formula	space group	theory	remark	bulk modulus B_0 [GPa]	experiment
Y2Si3N4O3	P-42_1m	MACE-MPA-0 (machine-learned potential)	-	167	-
clausthalite (lead selenide)	-	LDA	-	58	bulk modulus = 47.9 GPa (rock salt, 298 K, high-pressure neutron powder diffraction)
Zr2Mo3N5	R-3m	MACE-MPA-0 (machine-learned potential)	-	235	-
TiMoN2	P4/mmm	r2SCAN	-	322	-
InAlAg2Te4	I-4	PET-MAD-S 1.6 (machine-learned potential)	-	43	-
MnCdTe2	R3m	SevenNet-l3i5 (machine-learned potential)	not the ground state	38	Cd0.5Mn0.5Te (alloy, zincblende, F-43m): bulk modulus = 40 GPa (ultrasonic)
Ba2TiPbO6	P4/mmm	SevenNet-l3i5 (machine-learned potential)	-	120	-
Sn2Ni2Cu3Ag	Pm	SevenNet-l3i5 (machine-learned potential)	-	118	-